Crystal & Space group & Case & Theory & Remark & Result & expt. \\
\hline
Sn4SbAs2 & P1 & - & v2-sregTM & - & calculated band gap 0.00 eV & - \\
InGa5B2P8 & R3m & ε_[0001] = -0.8%, uniaxial & r²SCAN & - & volume 18.6 Å³/atom & - \\
VAsO5 & P4/nmm & at the lattice parameters of VPO5 & HSE06+D3 & - & calculated band gap 3.58 eV & - \\
CrAu3 & Pm-3m & biaxially strained by +1% in the (001) plane & PBEsol+DMFT & - & largest lasting moment of a d shell in the paramagnet 4.490 μB; largest instantaneous moment of a d shell 4.551 μB & - \\
HgSb2SeSCl2 & Cm & - & PBEsol & doubtful & onset of strong absorption (10 per μm) 1.470 eV & - \\
CaLa3Au2Si2 & P1 & - & r²SCAN & - & volume 26.9 Å³/atom & - \\
Ti2Al5 & R-3m & - & EAM (force field) & - & lowest optical phonon at the zone centre (negative if imaginary) 41.89 cm⁻¹ & - \\
Fe3Si2 & R-3m & -2.25% equibiaxial strain in (0001), other strain components zero & PBEsol & - & net moment 0.90 μB/atom & - \\
C19Cr2Fe3O19Sb2 & P-1 & - & r²SCAN & - & calculated band gap 1.85 eV & - \\
B20 RuSi & - & - & PBEsol & doubtful: the gap is so narrow that the bands may be inverted & hole mass (harmonic mean over directions) 1.376 m_e & - \\
HgO & R3m & at the lattice parameters of CdO & LDA & - & calculated band gap 0.00 eV & unstrained HgO (Pnma): band gap 2.2 eV \\
CdH12TeO9 & R3 & at 3 gigapascals & PBEsol & - & calculated smallest direct gap 4.383 eV & - \\
Sc4BiSe3 & Cmmm & - & HSEsol & doubtful: it includes the strain energy of another functional's geometry & energy relative to the I4/mmm order -28.54 meV/atom & - \\
CaOF & C2/m & +3.6% equibiaxial strain in (001), other strain components zero & LDA & - & mean electron mass 1.03 m_e & - \\
Pt3Si & C2/m & -3% biaxial strain in the (100) plane & r²SCAN & - & longest distance from Si to its first shell of neighbours 2.603 Å; strain normal to the (100) plane 4.377 % & - \\
Lu2MnIr4As3 & P-4m2 & - & PBEsol & not the ground state & density 13.84 g/cm³; mean distance to the nearest neighbour 2.533 Å; lattice constant a 4.043 Å; lattice constant c 10.26 Å; mean distance from the Lu site to its 16 nearest neighbours 3.178 Å & - \\
Zr2Ge & P4/nmm & - & PET-MAD-S 1.6 (machine-learned potential) & - & elastic constant C44 48.69 GPa; Poisson's ratio (Hill average) 0.334; longitudinal speed of sound in a polycrystal 4.785 km/s; transverse speed of sound in a polycrystal 2.388 km/s; elastic Debye temperature 291.9 K & - \\
LiAgCrO4 & I-4 & +2.4% uniaxial strain along [001] & LDA & - & volume 13.6 Å³/atom & - \\
Cd2SnSiP4 & I-4 & - & SCAN0 & - & calculated band gap 2.82 eV & - \\
IrCuMgGa & I-4m2 & - & PBEsol & - & volume 13.9 Å³/atom & - \\
Fr4CuBr3 & Cmmm & - & HSE06 & - & onset of strong absorption (10 per μm) 2.826 eV; reflectance at 589 nm 9.359 %; refractive index at 589 nm 1.882; extinction coefficient at 589 nm 0.000; refractive index at 193 nm 1.633; extinction coefficient at 193 nm 0.292 & - \\
SrMoPO2 & P4/mmm & - & PBEsol & - & volume 15.4 Å³/atom & - \\
C6H9BrN2S2 & C2/c & - & rVV10 & - & volume 11.3 Å³/atom & volume 11.80 Å³/atom (291 K, diffraction) \\
CaSc2TiP4 & P2/m & - & r²SCAN & - & volume 19.1 Å³/atom & - \\